First-principles data

When wurtz-stannite Cu2MgSiSe4 (-0.5% uniaxial strain along [010]) is calculated with DFT (r2SCAN), the calculated band gap is 1.36 eV.
We ran hybrid DFT (HSE06) on tetragonal dibarium ferrite (P4/mmm, tetragonal) (spins up-up-down-down) (remark: doubtful) and found that its calculated band gap is 0.82 eV.
We ran DFT (r2SCAN) on tetragonal lead mercury telluride (Pb4HgTe5) (I4/mmm, tetragonal) (+2% biaxial strain in the (001) plane) and found that its calculated band gap is 0.00 eV.
We ran HISS on monoclinic C12H8AgN5O3 (C2, monoclinic) (at 2 GPa) and found that its calculated band gap is 3.60 eV.
When InAl2BSb4 (P-4m2) (on the lattice of InGa2BSb4) is calculated with DFT-PBEsol, the calculated band gap is 0.00 eV.
We ran optB88-vdW on triclinic C10H6Br6N2O2 (P-1, triclinic) and found that its calculated band gap is 2.05 eV.
We ran SG4 on D019 SnV3 (-0.5% biaxial strain in the (0001) plane) and found that its calculated band gap is 0.00 eV. Experimentally, unstrained SnV3 (Pm-3n) has a band gap of 0 eV (a metal, no gap).
When C5FeO5 (C2/c) is calculated with r²SCAN+D3(BJ), the calculated band gap is 3.87 eV.
When tetragonal intermetallic Pt5Cu3 (P4/mmm, tetragonal) is calculated with HSEsol, the calculated band gap is 0.00 eV.
We ran PBEsol+DMFT on monoclinic intermetallic Co2AgPd (P21/m, monoclinic) and found that its calculated band gap is 0.00 eV.
When rhombohedral AlBiO3 (R3c, rhombohedral) (+2% biaxial strain in the (10-10) plane, other dimensions held) is calculated with evGW0@PBEsol (remark: doubtful: the step to a band edge, which was taken from another method's bands, may not hold here), the calculated band gap is 3.96 eV.
We ran HSE06+D3(BJ) on C5H5Br5 (P21/c) (at 4 GPa) and found that its calculated band gap is 4.72 eV.